DFT results

- iron nickel selenide (FeNiSe) (space group P-3m1): r²SCAN+D3(BJ) formation energy from the elements -0.16 eV atom⁻¹
- SnLi2S2Se (space group Cmc2_1): PET-OMAD-S+D3(BJ) (machine-learned potential) formation energy from the elements -0.94 eV atom⁻¹
- PdLa4PS2 (space group P2/m): r²SCAN+D3(BJ) (remark: doubtful: it includes the strain energy of another functional's geometry) formation energy from the elements -1.87 eV atom⁻¹
- ordered Ta0.5Nb0.5CoSi2 (space group P-4m2): PET-OMat-S (machine-learned potential) formation energy from the elements -0.28 eV atom⁻¹
- FePt3 intermetallic (space group I4/mmm): MACE-MPA-0 (machine-learned potential) formation energy from the elements -0.19 eV atom⁻¹; vs experimental value: FePt3 (Pm-3m): formation enthalpy -82.6 kJ/mol (give or take 0.024)
- C18H14O2S2 (space group P-1): r²SCAN+D3(BJ) formation energy from the elements -0.09 eV atom⁻¹
- Sr2La2CuW2O12 (space group R-3m): r2SCAN formation energy from the elements -2.85 eV atom⁻¹
- Ni3AgCu2Al2 intermetallic (space group Pmmm): HSE06 formation energy from the elements -0.27 eV atom⁻¹
- FeCo4Zn intermetallic (space group C2/m): MACE-MPA-0 (machine-learned potential) formation energy from the elements 0.02 eV atom⁻¹
- niobium vanadium oxide (Nb3VO10) (space group Pm): PBEsol formation energy from the elements -2.64 eV atom⁻¹
- Zr6CSb (space group R-3): PBEsol formation energy from the elements -0.44 eV atom⁻¹
- LiIrNiGa (space group F-43m): r²SCAN-L formation energy from the elements -0.38 eV atom⁻¹
- CoNi12Cu3 intermetallic (space group P4/mmm): HSE06 formation energy from the elements 0.02 eV atom⁻¹
- Sn2NbSe3S3 (space group R3): r²SCAN-L (remark: doubtful: it includes the strain energy of another functional's geometry) formation energy from the elements -0.62 eV atom⁻¹
- V4Se7S (space group P3m1), spins ferromagnetic: optB88-vdW (remark: doubtful: it includes the strain energy of another functional's geometry) formation energy from the elements -0.76 eV atom⁻¹
- C4H12Br6O4Ta2 (space group P-1): MACE-MPA-0+D3(BJ) (machine-learned potential) (remark: doubtful: it relaxed to a cell whose proportions differ from the given one's by over 8%) formation energy from the elements -0.92 eV atom⁻¹
- FeHf2Ga2 (space group P4/mbm): r2SCAN formation energy from the elements -0.40 eV atom⁻¹
- LaSiO (space group R-3m): HSE06 formation energy from the elements -2.20 eV atom⁻¹
- titanium tantalum tin sulfide (TiTa2SnS8) (space group P2/m): r²SCAN+D3(BJ)-ATM formation energy from the elements -1.13 eV atom⁻¹
- Sr2HgPAs (space group Cmc21): SevenNet-0 (machine-learned potential) (remark: doubtful: it relaxed to a cell whose proportions differ from the given one's by over 8%) formation energy from the elements -0.85 eV atom⁻¹
- ScTiCoZn intermetallic (space group P4mm): PBEsol formation energy from the elements -0.34 eV atom⁻¹
- CuZrF6 (copper(II) hexafluorozirconate) (space group I4/m): SevenNet-l3i5 (machine-learned potential) formation energy from the elements -2.89 eV atom⁻¹
- Ba5Hg (space group C2/m): HSE06 formation energy from the elements -0.17 eV atom⁻¹
- BiSn2SbTe5 (space group P1): r2SCAN formation energy from the elements -0.19 eV atom⁻¹
- nickel iron tantalum oxide (Ni2FeTaO6) (space group R3): r2SCAN formation energy from the elements -1.96 eV atom⁻¹
- iron platinum selenide (FePtSe4) (space group P2_1/c): PBEsol (remark: doubtful) formation energy from the elements -0.33 eV atom⁻¹
- PbHfSe3 (space group Pm-3m): SevenNet-0 (machine-learned potential) formation energy from the elements -0.80 eV atom⁻¹
- V6MnCo intermetallic (space group Pm-3): SevenNet-l3i5 (machine-learned potential) formation energy from the elements -0.21 eV atom⁻¹
- copper gallium bismuth antimonide (Cu6Ga2BiSb) (space group P-6m2): BLYP (remark: doubtful: it includes the strain energy of another functional's geometry) formation energy from the elements 0.32 eV atom⁻¹
- HgLi2SiS2Se2 (space group Fmm2): r2SCAN formation energy from the elements -0.92 eV atom⁻¹
- sodium beryllium phosphide (NaBe4P3) (space group R-3m): r2SCAN formation energy from the elements -0.43 eV atom⁻¹
- Zn3Mg3S2Se4 (space group Cm): PBEsol formation energy from the elements -0.99 eV atom⁻¹